Calculated properties

| Crystal | Symmetry | Case | Method | Remark | Top optical phonon [cm⁻¹] | expt. |
|---|---|---|---|---|---|---|
| C15 NaPt2 | Fd-3m, #227 | - | SevenNet-l3i5 (machine-learned potential) | without LO-TO splitting | 226 | - |
| Zn3InScO6 | R3m, #160 | - | MACE-MPA-0+D3(BJ) (machine-learned potential) | without LO-TO splitting | 707 | - |
| Ba2SrHf3O9 | P4/mmm, #123 | - | SevenNet-l3i5 (machine-learned potential) | without LO-TO splitting | 748 | - |
| Sn2PF | Pmn21 | - | optB88-vdW | doubtful; without LO-TO splitting | 313 | - |
| ordered Cd0.5Zn0.5O | P3m1, #156 | at 10 GPa | PET-OMat-S+D3(BJ) (machine-learned potential) | without LO-TO splitting | 597 | - |
| HfSc3 | P-6m2, #187 | - | DFT (LDA) | without LO-TO splitting | 205 | - |
| SrTiO3 | P4mm, #99 | at 1.5 GPa | DFT-PBEsol | without LO-TO splitting | 546 | SrTiO3 (cubic perovskite, Pm-3m) at ambient pressure: highest zone-centre phonon = 544 cm⁻¹ (single crystal, 300 K, infrared ellipsometry) |
| HfAg3 | Pm-3m, #221 | - | DFT-PBE | without LO-TO splitting | 126 | - |
| CaGa2As2 | R-3m | +2% uniaxial strain along [11-20] | PET-OMAD-S (machine-learned potential) | without LO-TO splitting | 270 | - |
| InScO3 | P3m1 | - | WC | without LO-TO splitting | 557 | - |
| CuSnO2 | P4mm, #99 | - | rev-vdW-DF2 | without LO-TO splitting | 537 | - |
| sinoite (Si2N2O) | - | -1.2% biaxial strain in the (010) plane | DFT-PBEsol | without LO-TO splitting | 1076 | - |
| 4H-SiC | - | +1% biaxial strain in the (11-20) plane | DFT-PBEsol | without LO-TO splitting | 885 | unstrained SiC (3-layer polytype, F-43m): highest zone-centre phonon = 795 cm⁻¹ (Raman) |
| PtCuAl | P3m1 | - | EAM (force field) | doubtful: it relaxed to a cell whose proportions differ from the given one's by over 8%; without LO-TO splitting | 282 | - |
| HfNbCN | P4/mmm, #123 | +1% biaxial strain in the (001) plane | DFT-PBEsol | without LO-TO splitting | 614 | - |
| Ga4Se3S | P3m1 | - | PBE+D3(BJ) | without LO-TO splitting | 332 | Ga4Se3S (alloy, P-6m2): highest zone-centre phonon = 324.9 cm⁻¹ (300 K, Raman scattering) |